Simulation summary

Formula & Symmetry & Case & expt. & Theory & Remark & Result \\
\hline
CsRb2KH4 & P4/mmm, No. 123 & - & - & PET-OMAD-S (machine-learned potential) & - & ΔH_f -0.18 eV/atom \\
ScZrPSe & R3m, No. 160 & - & - & DFT-PBEsol & - & lowest optical-branch frequency at the BZ center (negative for an imaginary mode) 158.7 cm⁻¹ \\
Pb3FeNb2O9 & P-3m1 & on the lattice of Ba3FeNb2O9 & - & vdW-DF & - & net spin moment 0.27 μB/atom \\
Ti4Fe & I4/m & - & - & MACE-MPA-0 (machine-learned potential) & without LO-TO splitting & ω_max(Γ) 227 cm⁻¹ \\
PbO2 & I4/m & -4.5% uniaxial strain along [110] & unstrained PbO2 (P42/mnm): volume 13.88 Å³/atom (diffraction) & DFT-PBEsol & - & volume per atom 17.3 Å3/atom \\
BaSrCdB2O6 & Cm, No. 8 & - & - & DFT-HSE06 & - & maximum phonon frequency at Γ (simulation cell) 1274 cm⁻¹; ΔH_mix relative to Ba2CdB2O6 (C2/m) and Sr2CdB2O6 (C2/m) 8.217 meV/atom \\
YScIn2N4 & Cm & - & - & DFT-PBEsol & - & polycrystalline transverse sound velocity 3.903 km/s; θ_D^el 553.7 K \\
Sr7CaP4 & R3m, No. 160 & - & - & HSE06+D3(BJ) & - & ΔH_f -0.94 eV/atom \\
ScGaAu2O6 & P2/m & - & - & SCAN+rVV10 & - & hole conductivity effective mass (directional harmonic mean) 2.661 mₑ; ΔH_mix relative to ScAuO3 (Cmmm) and GaAuO3 (Cmmm) 14.69 meV/atom \\
MgCd2S3 & P3m1, No. 156 & - & - & DFT-HSE06 & - & calculated direct band gap 2.530 eV \\
A15 Cr3Ge & - & ε_biax = -3% in the (111) plane & - & DFT-HSE06 & - & lowest optical-branch frequency at the BZ center (negative for an imaginary mode) 165.8 cm⁻¹ \\
Al5N2P2As & R3m, No. 160 & - & - & PET-OMat-S (machine-learned potential) & - & volume per atom 16.8 Å3/atom \\
GaPSSe3 & P1, No. 1 & ε_biax = +1% in the (001) plane & - & AM05 & - & volume per atom 26.1 Å3/atom \\
Cr3N2 & R-3m, No. 166 & - & - & PET-OMat-S (machine-learned potential) & - & lowest optical-branch frequency at the BZ center (negative for an imaginary mode) 87.22 cm⁻¹ \\
VNi2Si3 & P-4m2, No. 115 & - & - & HISS & - & lowest optical-branch frequency at the BZ center (negative for an imaginary mode) 149.2 cm⁻¹ \\
Ga2AsPS6Se2 & P1, No. 1 & - & - & r2SCAN+D3(BJ) & doubtful: it includes the strain energy of another functional's geometry & ΔH_mix relative to GaAsS3Se (P1) and GaPS3Se (P1) 1.032 meV/atom \\